| compound | symmetry | case | method | remark | result | experiment |
|---|---|---|---|---|---|---|
| hexagonal niobium diboride | - | sheared by +4.5% between the [11-20] and [0001] axes | r2SCAN meta-GGA | - | density of states within about 0.2 eV of the Fermi level 0.333 states/eV per atom; mean Fermi velocity 8.358 10⁵ m/s; energy relative to the unstrained cell 13.40 meV/atom; shear stress 10.26 GPa | - |
| L12 Fe3Ge | - | under biaxial strain of +3% in the (001) plane | r²SCAN+SOC | - | density of states within about 0.2 eV of the Fermi level 0.411 states/eV per atom; largest spin moment on one atom 2.752 μB; largest orbital moment on one atom, in size 0.060 μB | unstrained Fe3Ge (Pm-3m): ordered moment 2.2 μB (for Fe, magnetization and Mossbauer spectroscopy) |
| Ru-Ni compound RuNi5 | Amm2 | +3.6% biaxial strain parallel to (010), zero out-of-plane strain | r2SCAN meta-GGA | - | density of states within about 0.2 eV of the Fermi level 1.210 states/eV per atom; spin polarisation near the Fermi level -58.03 %; largest spin moment on one atom 1.174 μB | - |
| W-Ir-Rh compound W6IrRh | Pm-3 | - | HISS+SOC | - | density of states within about 0.2 eV of the Fermi level 0.641 states/eV per atom | - |
| WNb2S4Se2 | P3m1 | - | GFN1-xTB (tight binding) | doubtful: it relaxed to a cell whose proportions differ from the given one's by over 8% | density of states within about 0.2 eV of the Fermi level 1.002 states/eV per atom | - |
| Fe-Co-Pd-Ni compound Fe6Co2PdNi | P4mm | - | WC | - | density of states within about 0.2 eV of the Fermi level 0.862 states/eV per atom; spin polarisation near the Fermi level -48.31 %; largest spin moment on one atom 2.871 μB | - |
| V-Mo compound VMo8 | I4/mmm | - | r²SCAN+SOC | - | density of states within about 0.2 eV of the Fermi level 0.513 states/eV per atom | - |
| Li2CaAg2As2 | R-3m | +1.5% uniaxial strain along [0001], other dimensions held | GGA-PBEsol | - | density of states within about 0.2 eV of the Fermi level 0.137 states/eV per atom; energy relative to the unstrained cell 0.933 meV/atom; uniaxial stress, positive in tension 1.236 GPa | - |
| iron cobalt silicide (Fe5CoSi2) | P-4m2 | - | r2SCAN meta-GGA | - | density of states within about 0.2 eV of the Fermi level 0.575 states/eV per atom; spin polarisation near the Fermi level -27.94 %; largest spin moment on one atom 2.693 μB | - |
| titanium aluminum tin carbide (Ti4AlSnC2) | P-6m2 | - | LAK | - | density of states within about 0.2 eV of the Fermi level 0.339 states/eV per atom | - |
| Cr-Ir compound Cr5Ir | P4/mmm | under biaxial strain of -3% in the (001) plane | OFR2 | doubtful | density of states within about 0.2 eV of the Fermi level 0.843 states/eV per atom; spin polarisation near the Fermi level 14.38 %; largest spin moment on one atom 1.018 μB | - |
| Ag-Ni-Au compound Ag2NiAu | P4/mmm | under an applied pressure of 1.5 GPa | DFT-LDA | doubtful: the average over energy may be far from the value at the Fermi level itself, and can even change the other way | density of states within about 0.2 eV of the Fermi level 0.580 states/eV per atom | - |
| Ti-Ta-W compound TiTa2W4 | C2/m | - | r2SCAN meta-GGA | - | density of states within about 0.2 eV of the Fermi level 0.751 states/eV per atom | - |
| Cd-Zn compound CdZn5 | Cmmm | - | SCAN+rVV10 | - | density of states within about 0.2 eV of the Fermi level 0.292 states/eV per atom | - |
| BiSbTe | P4/nmm | - | LDA (VWN) | - | density of states within about 0.2 eV of the Fermi level 0.376 states/eV per atom | - |
| V-Pt compound VPt | Pm-3m | same cell size and shape as TiPt | GAM | - | density of states within about 0.2 eV of the Fermi level 1.444 states/eV per atom; mean Fermi velocity 2.653 10⁵ m/s; spin polarisation near the Fermi level 53.55 %; largest spin moment on one atom 2.127 μB | - |
| Nb-Ag compound NbAg5 | P4/mmm | same cell size and shape as ZrAg5 | r2SCAN meta-GGA | - | density of states within about 0.2 eV of the Fermi level 0.512 states/eV per atom | - |
| cobalt monoboride | I4_1/amd | - | HISS | - | density of states within about 0.2 eV of the Fermi level 0.205 states/eV per atom | - |
| Cu-Pb compound Cu7Pb | Fm-3m | - | r2SCAN meta-GGA | - | density of states within about 0.2 eV of the Fermi level 0.281 states/eV per atom; shear modulus (Hill average) 36.28 GPa; Young's modulus (Hill average) 99.48 GPa; elastic constant C11 151.9 GPa; elastic constant C12 116.5 GPa; elastic constant C44 58.37 GPa | - |
| Mg-Y-Ag compound MgY2Ag | Fm-3m | - | r2SCAN meta-GGA | - | density of states within about 0.2 eV of the Fermi level 0.928 states/eV per atom; mean Fermi velocity 3.435 10⁵ m/s; energy relative to the P4/mmm structure 45.52 meV/atom | - |
| Sc5AsO4 | Immm | - | HSE06 hybrid DFT | - | density of states within about 0.2 eV of the Fermi level 0.378 states/eV per atom | - |
| Ti4C3Sn | R-3m | same cell size and shape as Ti4C3Bi | GGA-PBEsol | - | density of states within about 0.2 eV of the Fermi level 0.438 states/eV per atom | - |
| Pd-Au-Cu-In compound PdAu2CuIn2 | P3m1 | - | GGA-PBEsol | - | density of states within about 0.2 eV of the Fermi level 0.258 states/eV per atom | - |
| titanium cobalt nickel germanide (TiCoNi2Ge2) | P4mm | - | HSE06 hybrid DFT | - | density of states within about 0.2 eV of the Fermi level 0.295 states/eV per atom; spin polarisation near the Fermi level -26.32 %; largest spin moment on one atom 2.316 μB | - |